DFT results

[DFT-HSE06] Pd3PtSb2 in Cmc21: calculated bandgap = 0.00 eV
[DFT-r2SCAN] monoclinic Ca2CdTeO6 in No. 14: calculated bandgap = 2.79 eV [lab value: band gap 3.9 eV (powder, diffuse reflectance)]
[DFT-HSE06] rhombohedral Cs3NaIrO6 in No. 167: calculated bandgap = 1.30 eV
[DFT-HSE06] tetragonal LiAgIn2Te4 in No. 121: calculated bandgap = 1.27 eV
[DFT-HSE06] Cs2SrHgCl6 in Fm-3m: calculated bandgap = 4.17 eV
[DFT-HSE06] orthorhombic silver antimony sulfide in No. 43: calculated bandgap = 1.14 eV [lab value: AgSbS2 (miargyrite, monoclinic, Cc): band gap 1.72 eV (powder, diffuse reflectance spectroscopy)]
[DFT-HSE06] monoclinic CsGa3S5 in No. 14: calculated bandgap = 4.01 eV
[GW (G₀W₀@r²SCAN)] SrSnF4 in P4/nmm: calculated bandgap = 5.73 eV
[DFT-HSE06] Rb2KCrOF5 in Fmm2: calculated bandgap = 2.56 eV
[DFT-HSE06] orthorhombic Na2Pb2InBr7 in No. 44: calculated bandgap = 2.67 eV
[DFT-HSE06] CaCd2ZnO4 in P2/m: calculated bandgap = 2.07 eV
[DFT-HSE06] trigonal NaPbCrF6 in No. 163: calculated bandgap = 5.18 eV